Crystal; Symmetry; System; Functional; Remark; Formation energy [eV per atom]; measured
GaSb; Immm; -; DFT-PBEsol; -; 0.02; GaSb (F-43m): formation enthalpy = -41.9 kJ/mol
orthorhombic Ni5Pd4Fe2Mn; Pmm2; -; DFT-r2SCAN; doubtful: it includes the strain energy of another functional's geometry; -0.15; -
monoclinic NiPt2Pd3Ge3; Pm; -; MACE-MPA-0 (machine-learned potential); -; -0.46; -
monoclinic NbTaC2; Cm; -; DFT-PBE; doubtful: it includes the strain energy of another functional's geometry; -0.63; -
tetragonal Al4P2AsSb; P-42m; -; SevenNet-0 (machine-learned potential); -; -0.46; -
cubic ReO3; -; initial space group: Pm-3m; MACE-MPA-0 (machine-learned potential); -; -1.81; formation enthalpy = -147 kcal/mol (298 K)
tetragonal NbKO2S; P4mm; -; DFT-PBEsol; doubtful: it includes the strain energy of another functional's geometry; -2.02; -
monoclinic Ni3IrGe2Si2; Pm; -; PET-OMat-S (machine-learned potential); -; -0.41; -
monoclinic IrTiHf2Si4; Pm; -; rSCAN; doubtful: it includes the strain energy of another functional's geometry; -0.62; -
NbWSSe3; P3m1; -; DFT-r2SCAN; doubtful: it includes the strain energy of another functional's geometry; -0.86; -
tetragonal PbMg2P2; P-4m2; -; vdW-DF-cx; -; -0.28; -
W2GeSi3; Pm; -; DFT (LDA); doubtful: it includes the strain energy of another functional's geometry; -0.32; -
tetragonal BiZrBaNaO6; P4/nmm; -; MACE-MPA-0 (machine-learned potential); -; -2.31; -
cubic WN; F-43m; -; PET-OMat-S (machine-learned potential); -; 0.09; WN (phase not stated): formation enthalpy = -24 kJ/mol
tetragonal PtGe; I-4m2; -; PBEsol+SOC; -; -0.05; PtGe (Pnma): formation enthalpy = -90.79 kJ/mol, or -0.4705 eV/atom (direct synthesis calorimetry)
orthorhombic HgMg2Te3; Imm2; -; PET-OMat-S (machine-learned potential); -; -0.63; -